Compound, Space group, System, experiment, Functional, Result
W₃Pt, "Pm3̄n, #223", "biaxial ε∥ = +1%, (001) plane", -, PBEsol, density of electronic states g(E) within roughly 0.2 eV on either side of the Fermi level 0.913 states/eV per atom; E_strain 6.479 meV per atom; average in-plane stress (tensile positive) 6.607 GPa
La2V2C3, C2/m, -, -, vdW-DF, density of electronic states g(E) within roughly 0.2 eV on either side of the Fermi level 0.649 states/eV per atom
Nb₃WFe₂, "P4/mmm, #123", magnetic moments reversed on every other (110) plane, -, MVS, net spin moment 0.0 Bohr magnetons per atom
Hf₃Mn₃Ru₄Ir₂, "P4/mmm, #123", -, -, r2SCAN+rVV10, ΔEf -0.6 eV atom⁻¹
C₂H₂N₂S₂, "Pbca, #61", under 3 GPa pressure, -, rVV10, computed bandgap energy 2.5 eV
Co2AlSn2, P-3m1, +2% biaxial strain in the (10-10) plane, -, HSE06, computed bandgap energy 0.0 eV
Li₂PtF₆, "Fm3̄m, #225", -, Li2PtF6 (P21/c): volume 11.02 Å³/atom (diffraction), SevenNet-0+D3(BJ) (machine-learned potential), atomic volume 13 Å³ per atom
CsCdCoH6, P312, at 3 GPa, -, DD-RSH-CAM, computed Eg (direct) 4.966 eV